Calculated properties

Compound  Space group  System  Theory  Remark  Result  measured
RuBe3  I4/mmm  (112) surface  RPBE  -  RPBE adsorption energy of H -0.52 eV; RPBE-calculated adsorption energy E_ads for OH -0.98 eV; RPBE ΔΔE_ads (H − OH) 0.46 eV  -
U2O5  Pbam  -  DFT-r2SCAN  -  O vacancy formation energy E_vac at the surface 3.99 eV  -
tetragonal CeCoIn5  P4/mmm, no. 123  -  DFT-r2SCAN  -  V/N 23 A^3/atom  volume = 22.80 Å³/atom (diffraction)
Mg14ZnAl  P-6m2  interstitial H  DFT-r2SCAN  -  binding energy Eb of one inserted H atom -0.14 eV; change in cell volume induced by one extra hydrogen atom 3.3 Å3; change in the cell's net magnetic moment due to a single hydrogen interstitial 0.00 Bohr magnetons  -
cubic Co3Sn7(1 0 0) surface  Im-3m, no. 229  nonmagnetic calculation  DFT-r2SCAN  -  vacuum work function 4.5 eV  -
cubic Mn23B6(1 1 1) surface  Fm-3m, no. 225  -  DFT-r2SCAN  on the second side of (111), with the saddle 0.22 eV below the gas  r2SCAN H2O(g) dissociative chemisorption barrier 0.00 eV  -
B-Ta2O5  C2/c, no. 15  -  G0W0@r2SCAN (with r2SCAN's spin-orbit coupling added)  -  calculated G0W0+SOC direct band gap 5.14 eV; calculated difference between the direct and fundamental band gaps (G0W0+SOC) 0.17 eV  -
In4Sb3Se  I-42m  -  r2SCAN+rVV10  -  E_f -0.2 eV atom⁻¹  -
monoclinic Ag16Ga16Te7SeS24  C2, no. 5  -  r2SCANh  -  V/N 23 A^3/atom  -
rhombohedral YBiO3  R3c, no. 161  -  DFT-HSE06  -  calculated bandgap energy 4.2 eV  YBiO3 (defective fluorite-type cubic, Fm-3m): smallest direct gap = 3.6 eV (film, spectroscopic ellipsometry and optical transmission)
monoclinic Nb2VC2  C2/c, no. 15  -  DFT-r2SCAN  -  calculated bandgap energy 0.0 eV  -
GdCrO4  I41/amd  -  DFT-r2SCAN  -  rigidity modulus 46 GPa; E 124 GPa  -